Calculated properties

* orthorhombic KTO (Pnma), 3 GPa: DFT-PBEsol directionally averaged hole effective mass (harmonic mean) 2.202 m0
* orthorhombic copper(I) dicyanamide (Cmcm), +2.4% shear deformation between [001] and [100]: rev-vdW-DF2 median of the energy distribution of optical transitions 5.020 eV, strain energy per atom 0.004 meV atom⁻¹, tangential stress 0.006 GPa
* NbMoCo3Al3 (Pmm2): DFT-PBEsol volume 13 Å3/atom
* monoclinic C$_{20}$H$_{28}$Br$_{2}$O$_{4}$ (P2$_{1}$/c): r²SCAN+D3(BJ) volume 9 Å3/atom [expt.: volume = 9.72 Å³/atom (100 K, diffraction)]
* monoclinic C$_{4}$H$_{10}$N$_{2}$S$_{4}$ (P2$_{1}$/c), +3% shear deformation between [010] and [001]: HSE06+D3(BJ) calculated lowest direct band-gap energy E$_{dir}$ 1.588 eV, directionally averaged hole effective mass (harmonic mean) 1.314 m0
* Lu2Cr2C3 (C2/m), -0.8% biaxial strain in the (100) plane: DFT (r2SCAN) (remark: doubtful: the average over energy may be far from the value at the Fermi level itself, and can even change the other way) density of electronic states g(E) within roughly 0.2 eV on either side of the Fermi level 0.536 states/eV per atom
* Cs2NaZnF6 (Fm-3m), -0.5% biaxial strain in the (111) plane: DFT (LDA) (remark: doubtful: the average over energy may be far from the value at the Fermi level itself, and can even change the other way) density of electronic states g(E) within roughly 0.2 eV on either side of the Fermi level 1.081 states/eV per atom
* rhombohedral Ag$_{2}$Br$_{6}$Mo (R$\bar{3}$): DFT (r2SCAN) magnetization M 0.2 μB per atom
* hexagonal ordered GaSe$_{0.75}$S$_{0.25}$ (P6$_{3}$mc): rev-vdW-DF2 directionally averaged hole effective mass (harmonic mean) 0.245 m0
* monoclinic Cs$_{2}$CuSe$_{3}$SnTe (Cm): DFT-PBEsol magnetization M 0.1 μB per atom
* trigonal Br$_{6}$MgSbTl (P312): hybrid DFT (HSE06) electron effective mass m* 1.07 m0
* orthorhombic CoNi$_{4}$PtW$_{6}$ (Amm2), (100) in-plane biaxial strain of -1.5%: DFT (r2SCAN) volume 13 Å3/atom
* rhombohedral MgPb$_{2}$Se$_{5}$Sn$_{2}$ (R3m): DFT-PBEsol volume 26 Å3/atom
* beta-antimony(III) oxide, uniaxially strained by -2.25% along [001], zero transverse strain: HSE06@PBE calculated band gap E$_{g}$ 2.7 eV [expt.: unstrained Sb2O3 (orthorhombic, Pccn): optical gap = 3.3 eV]
* hexagonal SSeSnZn (P6$_{3}$mc): LDA+U calculated lowest direct band-gap energy E$_{dir}$ 1.012 eV
* monoclinic chlorine (C2/m): r²SCAN-L (remark: doubtful) directionally averaged hole effective mass (harmonic mean) 1.301 m0
* rhombohedral HI$_{2}$Sc (R3m): optB88-vdW directionally averaged hole effective mass (harmonic mean) 0.981 m0
* tetragonal Au$_{5}$Si$_{3}$ (P4/mmm): DFT-PBEsol volume 16 Å3/atom
* orthorhombic Cu$_{2}$Ta (Fmmm): DFT (LDA) (remark: doubtful: it includes the strain energy of another functional's geometry) E$_{f}$ 0.1 eV atom⁻¹
* C6H8O4 (P1), +3.6% biaxial strain in the (010) plane: HSE06+BSE binding energy E$_{b}$ of the lowest-energy direct exciton 2.705 eV, optical gap (lowest bright exciton) 4.169 eV
* Ti2IrAl5 (C2/m): optB88-vdW (remark: doubtful: it includes the strain energy of another functional's geometry) E$_{f}$ -0.4 eV atom⁻¹
* orthorhombic CrMo$_{4}$Nb (Cmmm): hybrid DFT (HSE06) (remark: without LO-TO splitting) maximum zone-center phonon frequency (no LO-TO splitting) 298 1/cm
* LaScO3 (R-3c): hybrid DFT (HSE06) calculated lowest direct band-gap energy E$_{dir}$ 5.840 eV [expt.: LaScO3 (Pnma): band gap = 6.0 eV (onset of optical conductivity)]
* beta-aluminum titanate (Cmcm), +2.4% (001) biaxial strain, out-of-plane dimension fixed: rigid-ion Morse (force field) (remark: doubtful: it relaxed to a cell whose proportions differ from the given one's by over 8%) strain energy per atom 18.20 meV atom⁻¹, mean in-plane stress (negative in compression) 11.23 GPa